Pb (Fm-3m): theory against experiment

Bulk modulus: calculated: RPBE 34.8 GPa; BEEF-vdW 36 GPa; PBE0 45.1 GPa; r2SCAN, Reuss's bound at 300 K 39.4 GPa; vdW-DF-cx 47.4 GPa; revTPSS 47.4 GPa; r²SCAN 44.2 GPa; PBEsol+SOC 45.89 GPa; EAM (force field) 44.72 GPa; LDA 52.4 GPa; HSEsol 51 GPa; GGA-PBE 40.13 GPa; HSE 45.3 GPa; GGA-PBEsol 47.72 GPa | lab: 43 GPa (fcc); 45.8 GPa (cast); 41 GPa (approximate value); 46 GPa (fcc, 298 K)
C11: calculated: GGA-PBE 47.7 GPa; LAK 38.45 GPa; GGA-PBEsol 55.71 GPa; r²SCAN 51.5 GPa; r2SCAN+D4 53.6 GPa; LDA 60.35 GPa; BEEF-vdW 43.8 GPa; HSE 54.4 GPa; r2SCAN+D3 54.7 GPa; BLYP 38.1 GPa; revTPSS 56.7 GPa; r2SCAN+rVV10 55.2 GPa; PBE+D3 53.8 GPa; MACE-MPA-0 (machine-learned potential) 48.93 GPa | lab: 49.66 GPa (fcc, single crystal, 296 K); 49.5 GPa (at room temperature, on a single crystal); 48.5 GPa (single crystal)
Resistivity at 300 K: calculated: r²SCAN 18 μΩ cm; PBEsol+SOC 22 μΩ cm | lab: 20.648 μΩ cm (293 K, 99.73+% pure); 21 μΩ cm (chemical lead)
Band gap: calculated: BEEF-vdW 0.00 eV; WC 0.00 eV; HSE 0.00 eV; LDA 0.00 eV; r2SCAN+rVV10 0.00 eV; PBEsol+SOC 0.00 eV; PW91 0.00 eV; GGA-PBEsol 0.00 eV; GGA-PBE 0.00 eV; rev-vdW-DF2 0.00 eV; LAK 0.00 eV; AM05 0.00 eV; r²SCAN 0.00 eV; LDA (VWN) 0.00 eV | lab: 0 eV (a metal, no gap)
Cohesive energy: calculated: r2SCAN+rVV10 3.1 eV/atom; GGA-PBE 2.95 eV/atom; r²SCAN 2.82 eV/atom | lab: 195 kJ/mol, or 2.02 eV per atom; 2.04 eV per atom (fcc); 2.03 eV per atom (0 K); 46.34 kcal/mol, or 2.009 eV per atom (molar heat of sublimation)
Volume: calculated: PET-MAD-S 1.6 (machine-learned potential) 31.27 Å³/atom; vdW-DF-cx 30.18 Å³/atom; r2SCAN0 30.56 Å³/atom; SevenNet-0 (machine-learned potential) 31.98 Å³/atom; r²SCAN 31.17 Å³/atom; HSE 30.86 Å³/atom; PBE0 30.86 Å³/atom; GGA-PBE 31.88 Å³/atom; LDA 28.92 Å³/atom; optB86b-vdW 30.86 Å³/atom; EAM (force field) 30.31 Å³/atom; GGA-PBEsol 30.05 Å³/atom; RPBE 33.34 Å³/atom; SCAN 30.67 Å³/atom | lab: 30.33 Å³/atom (diffraction)
Young's modulus: calculated: r2SCAN+D3 32.4 GPa; PBEsol+SOC 31.01 GPa; PET-OMAD-S (machine-learned potential) 22.66 GPa; LAK 23.5 GPa; AM05 34.9 GPa; HSE 35.4 GPa; GGA-PBE 30.4 GPa; r²SCAN 29.5 GPa; revPBE 28.7 GPa; PET-OMat-S (machine-learned potential) 17.18 GPa; rVV10 30.8 GPa; GGA-PBEsol 34 GPa; LDA 35.71 GPa; PBE+D3 35.3 GPa | lab: 16 GPa (thin rod); 15.8 GPa; 15.7 GPa (polycrystal, rolled)
Poisson's ratio: calculated: PBE+D3 0.37; B3LYP 0.385; r²SCAN 0.388; GGA-PBEsol 0.38; LAK 0.368; GGA-PBE 0.373; RPBE 0.366; vdW-DF2 0.378; HSE06+D3 0.391; HSE 0.37; LDA 0.384; EAM (force field) 0.452; OFR2 0.391; PET-OMAD-S (machine-learned potential) 0.403 | lab: 0.43 (approximate); 0.44 (polycrystal, 295 K); 0.434 (fcc, polycrystal, derived from measured Young's and bulk moduli)
C44: calculated: rVV10 17.4 GPa; EAM (force field) 14.96 GPa; r2SCAN+D3 19 GPa; HSE 19.7 GPa; r²SCAN 17.2 GPa; GGA-PBE 16.8 GPa; LDA 21.26 GPa; HSE06+D3 23.2 GPa; rev-vdW-DF2 18.8 GPa; SCAN 18.4 GPa; optB88-vdW 17.7 GPa; PET-OMat-S (machine-learned potential) 7.72 GPa; AM05 20.1 GPa; GGA-PBEsol 19.76 GPa | lab: 14.4 GPa (single crystal, 293 K, ultrasonic); 15 GPa (single crystal, 298 K)
Lattice constant a: calculated: HSE 4.979 Å; AM05 4.945 Å; revPBE 5.088 Å; LDA 4.882 Å; GGA-PBE 5.041 Å; GGA-PBEsol 4.935 Å; BLYP 5.186 Å; SCAN 4.969 Å; PBE0 4.979 Å; r²SCAN 4.995 Å; revPBE+D3 4.937 Å; r2SCANh 4.978 Å; LAK 5.204 Å; vdW-DF-cx 4.942 Å | lab: 4.94 Å (fcc, 293 K); 4.95 Å (polycrystal, 298 K, X-ray powder diffraction)